First-principles data

compound  symmetry  case  functional  remark  calculated smallest direct gap [eV]  expt.
BiInS3  P21/m  -  HSE06@PBE  -  2.241  BiInS3 (Pnma): band gap = 1.3 eV (film, 500 nm, optical absorption)
(11-20) trigonal InGaAlAs<sub>3</sub> surface  P3m1, no. 156  slab thickness = 4.2 Å  HSE06@PBE  -  2.389  -
Sr2FeH6  Fm-3m  (111) surface, 12.9 Å film  DFT (PBE)  doubtful  1.145  -
SnGeSi  C2/m  (001) surface, 16.0 Å film, hydrogen-capped  PBE+D3(BJ)  -  0.672  -